compound  space group  system  lab value  functional  remark  result
TaTe2  -  sheet  -  DFT (r2SCAN)  -  DOS within ~0.2 eV of E_F 0.884 states/eV per atom; mean in-plane stiffness (2D Young's modulus) 71.37 N/m
ordered Ga0.5Al0.5As0.5Sb0.5  #156  biaxially strained by -1.5% in the (0001) plane  -  rSCAN  -  E_strained − E_unstrained 5.534 meV per atom; average in-plane normal stress (+ tensile, − compressive) -2.220 GPa
CdZnSSe  P3m1  +1% biaxial strain in the (0001) plane  Cd0.5Zn0.5S0.5Se0.5 (wurtzite, P63mc): band gap = 2.45 eV (film, 300 K, optical transmission)  HSE06@PBE  -  calculated direct gap E_g,dir 1.988 eV
CoMn2Pd  #123  -  -  DFT-PBEsol  -  average volume per atom 13 Å³/atom
AlCMn3  #221  ISPIN = 1  -  DFT-PBE  -  DOS within ~0.4 eV of E_F 1.506 states/eV per atom
As4F3N3  #12  -  -  DFT-PBE  -  average volume per atom 14 Å³/atom
ordered Si2.75Ge0.25N4  #1  uniaxially strained by -2% along [001]  -  SevenNet-l3i5+D3(BJ) (machine-learned potential)  -  average volume per atom 11 Å³/atom
zinc-blende CdTe  #216  uniaxially strained by +1.6% along [001]  unstrained CdTe (F-43m): band gap = 1.44 eV (298 K)  hybrid DFT (HSE06)  -  calculated direct gap E_g,dir 1.422 eV
B2NSb  #38  -  -  PBE+D3(BJ)  -  average volume per atom 13 Å³/atom
CaNb2O6Ta  #38  biaxially strained by -4.5% in the (100) plane  -  CHGNet 0.3.0 (machine-learned potential)  doubtful: it relaxed to a cell whose proportions differ from the given one's by over 8%  E_strained − E_unstrained 46.48 meV per atom; average in-plane normal stress (+ tensile, − compressive) -13.06 GPa
GaAl3N4  Cm  -  -  DFT-PBEsol  -  electron effective mass 0.27 mₑ
ordered W0.5Mo0.5N  #164  [1-100], [0001] shear strain component = +1.5%  -  DFT-PBEsol  -  average nearest-neighbor distance 2.156 Å; distance from nitrogen to the closest atom in its first coordination shell 2.156 Å; longest N–X distance (X = first-shell neighbor) 2.180 Å
ordered Hf0.5Zr0.5N  #123  -  -  DFT-PBEsol  without LO-TO splitting  ω_max(Γ) 526 cm^-1
α-quartz SiO2  P3221  -1.2% biaxial strain in the (0001) plane  unstrained SiO2 (P3221): highest zone-centre phonon = 1157 cm⁻¹ (1.5 K, infrared reflectivity fit)  DFT-PBE  without LO-TO splitting  ω_max(Γ) 1134 cm^-1
CoPd  P-6m2  -  Co0.5Pd0.5 (alloy, Fm-3m): ordered moment = 1.97 μB (for Co, magnetic diffuse neutron scattering)  DFT (LDA)  -  DOS within ~0.2 eV of E_F 1.069 states/eV per atom; mean carrier speed at the Fermi energy 3.264 10⁵ m/s; spin polarisation near the Fermi level -73.59 %; maximum atom-resolved spin moment 1.830 μ_B
CdCuEuPd  #216  -  -  LDA (VWN)  -  mean carrier speed at the Fermi energy 2.699 10⁵ m/s; maximum atom-resolved spin moment 6.592 μ_B
C6MoNbW4  #187  biaxially strained by -1% in the (0001) plane  -  revPBE  -  DOS within ~0.4 eV of E_F 0.259 states/eV per atom
hexagonal B2V  -  under 16 GPa  B2V (P6/mmm) at ambient pressure: band gap = 0 eV (a metal, no gap)  DFT-PBE  -  calculated energy gap 0.0 eV
MoP3TaW  #187  P-6m2-type order, 0% pairs of dissimilar atoms  -  SevenNet-l3i5 (machine-learned potential)  -  average volume per atom 15 Å³/atom
OSb2Se2  -  2D form  -  DFT-PBE  -  work function Φ 4.6 eV
CHfN2Nb2  #156  +3% equibiaxial strain in (0001), other strain components zero  -  DFT (r2SCAN)  -  DOS within ~0.2 eV of E_F 0.402 states/eV per atom
Ba3O9Ti2Zr  #25  biaxially strained by +1.2% in the (001) plane  -  SevenNet-0 (machine-learned potential)  -  average volume per atom 14 Å³/atom
ordered Sn0.125Si0.875C  #6  [010], [001] shear strain component = +6.75%  -  DFT-PBE  -  hole effective mass (harmonic mean over directions) 0.656 mₑ; E_strained − E_unstrained 21.56 meV per atom; shear stress 9.110 GPa
AsGa3InN3  #156  -  -  DFT-PBEsol  -  average volume per atom 15 Å³/atom
AlN3Zr4  #194  -  -  DFT (LDA)  -  calculated energy gap 0.0 eV
D03 Fe3Si  -  -  volume = 11.24 Å³/atom (diffraction)  DFT-PBEsol  -  average volume per atom 11 Å³/atom
Fe3NiO  #221  -  -  DFT-PBEsol  -  maximum atom-resolved spin moment 2.189 μ_B
S2SnZn  -  2D form  -  DFT-PBE  doubtful  electron affinity 4.3 eV
Hg2GaAlO4  P-3m1  -  -  DFT-PBEsol  -  DOS within ~0.2 eV of E_F 0.466 states/eV per atom
HfS3Se3W2  -  2D form, under an in-plane biaxial strain of +1.5%  -  DFT (r2SCAN)  doubtful  electron affinity 5.5 eV
CHf2Mo2N3  #187  -  -  DFT-PBEsol  -  average volume per atom 11 Å³/atom
AlBiHgTe4  #82  -  -  DFT-PBEsol  -  formation enthalpy -0.2 eV/atom